Simulation summary

titanium(IV) carbide, (001) surface slab, t ≈ 11 Å, outermost Ti atoms replaced with V by DFT-PBEsol → vacuum work function 4.27 eV
CN₂Ti₂Zr(110) surface (I4/mmm, no. 139), 4.4 Å thick by DFT-r2SCAN → vacuum work function 2.57 eV
CoGePtSi(010) surface (Pmc2₁, no. 26), 12.1 Å thick by DFT-PBEsol → vacuum work function 4.71 eV
CN₃Zr₄(010) surface (C2/m, no. 12), 8.0 Å thick by DFT-PBE → vacuum work function 3.43 eV
Cr2AsSb (P-6m2), (11-20) surface, 3.8 Å film by BLYP → vacuum work function 4.70 eV
GeC (R-3m), (11-20) surface, 13.0 Å film by DFT-PBEsol → vacuum work function 4.48 eV
C54 TiSi2 (Fddd), (010) surface, 8.3 Å film by DFT-PBE → vacuum work function 4.51 eV; vs experiment: TiSi2 (Fddd): work function 3.95 eV
body-centered cubic molybdenum(110) surface, 11.2 Å thick by DFT (LDA) → vacuum work function 5.09 eV; vs experiment: work function 4.95 eV ((110) face)
NbMn, (010) film, about 11 Å thick ({110} on the underlying cubic axes), with V for the outermost Mn by DFT (LDA) → vacuum work function 4.49 eV
PtSn₄(110) surface (Ccce, no. 68), 8.5 Å thick by DFT-PBE → vacuum work function 4.14 eV; vs experiment: PtSn4 (orthorhombic PtSn4, Ccce): work function 4.7 eV (film, (010) face, photoemission secondary electron cut-off)
Co₃Cu₂Ni(100) surface (C2/m, no. 12), 8.3 Å thick by DFT-PBE → vacuum work function 4.98 eV
MoRu(112̄0) surface (P6̄m2, no. 187), 9.7 Å thick by DFT-PBE → vacuum work function 4.25 eV
α-moly disilicide(001) surface (I4/mmm, no. 139), 3.9 Å thick by DFT-PBE → vacuum work function 4.39 eV; vs experiment: MoSi2 (I4/mmm): work function 4.73 eV
FeSi-type ruthenium monosilicide(001) surface, 4.7 Å thick by DFT-PBE → vacuum work function 4.63 eV
bcc elemental iron(001) surface (Im3̄m, no. 229), 4.3 Å thick by DFT-PBE → vacuum work function 3.83 eV; vs experiment: work function 4.67 eV ((001) face)
MgAl2 (P-3m1), (11-20) surface, 4.4 Å film by DFT (LDA) → vacuum work function 4.01 eV